{"formula": "ordered ScP0.25As0.75", "sg": "Cmmm", "case": "+3% [010] uniaxial strain, lateral dimensions fixed", "xc": "GGA-PBEsol", "remark": "without LO-TO splitting", "highest phonon wavenumber at q = 0 (without LO–TO splitting) [cm-1]": 296}
{"formula": "ordered CuBS1.5Se0.5", "sg": "C2", "case": "+2% equibiaxial strain in (001)", "xc": "r²SCAN", "remark": "without LO-TO splitting", "highest phonon wavenumber at q = 0 (without LO–TO splitting) [cm-1]": 618}
{"formula": "Al5CoLa", "sg": "P4/mmm", "xc": "GGA-PBEsol", "remark": "without LO-TO splitting", "highest phonon wavenumber at q = 0 (without LO–TO splitting) [cm-1]": 377}
{"formula": "CO2", "sg": "Pa-3", "case": "at 2 GPa", "xc": "rVV10", "remark": "without LO-TO splitting", "highest phonon wavenumber at q = 0 (without LO–TO splitting) [cm-1]": 2309, "measured": "CO2 (alpha-CO2 (cubic), Pa-3): highest zone-centre phonon = 2344 cm⁻¹ (film, 65 K, infrared transmission spectroscopy)"}
{"formula": "IrKS2", "sg": "R3m", "case": "+1.5% uniaxial strain parallel to [0001]", "xc": "HSE", "remark": "without LO-TO splitting", "highest phonon wavenumber at q = 0 (without LO–TO splitting) [cm-1]": 348}
{"formula": "AuPdZr4", "sg": "Cmmm", "xc": "EAM (force field)", "remark": "without LO-TO splitting", "highest phonon wavenumber at q = 0 (without LO–TO splitting) [cm-1]": 182}
{"formula": "Al2ZnCu4Zr", "sg": "P4/mmm", "xc": "MACE-MPA-0 (machine-learned potential)", "remark": "without LO-TO splitting", "highest phonon wavenumber at q = 0 (without LO–TO splitting) [cm-1]": 278}
{"formula": "Ga2SeTe2", "sg": "Cc", "case": "(010) in-plane biaxial strain of -1.5%, no out-of-plane cell relaxation", "xc": "GGA-PBEsol", "remark": "without LO-TO splitting", "highest phonon wavenumber at q = 0 (without LO–TO splitting) [cm-1]": 269}
{"formula": "MgZnSeS", "sg": "P1", "case": "-1.2% biaxial strain in the (001) plane", "xc": "GGA-PBEsol", "remark": "without LO-TO splitting", "highest phonon wavenumber at q = 0 (without LO–TO splitting) [cm-1]": 353}
{"formula": "Ta5Sn", "sg": "Cmmm", "xc": "HSE", "remark": "without LO-TO splitting", "highest phonon wavenumber at q = 0 (without LO–TO splitting) [cm-1]": 211}
{"formula": "NiAu5", "sg": "P4/mmm", "xc": "MACE-MPA-0 (machine-learned potential)", "remark": "without LO-TO splitting", "highest phonon wavenumber at q = 0 (without LO–TO splitting) [cm-1]": 181}
{"formula": "PdGe", "sg": "P213", "xc": "HSE", "remark": "without LO-TO splitting", "highest phonon wavenumber at q = 0 (without LO–TO splitting) [cm-1]": 172}
{"formula": "CuPtF6", "sg": "R-3", "case": "+2% uniaxial strain along [0001]", "xc": "GGA-PBEsol", "remark": "without LO-TO splitting", "highest phonon wavenumber at q = 0 (without LO–TO splitting) [cm-1]": 555}
{"formula": "SnCuAg", "sg": "P-6m2", "xc": "HSE", "remark": "without LO-TO splitting", "highest phonon wavenumber at q = 0 (without LO–TO splitting) [cm-1]": 170}
{"formula": "CuAg3", "sg": "I4/mmm", "xc": "EAM (force field)", "remark": "without LO-TO splitting", "highest phonon wavenumber at q = 0 (without LO–TO splitting) [cm-1]": 187}
{"formula": "SrMgZnGa2", "sg": "I-4m2", "xc": "vdW-DF-cx", "remark": "without LO-TO splitting", "highest phonon wavenumber at q = 0 (without LO–TO splitting) [cm-1]": 264}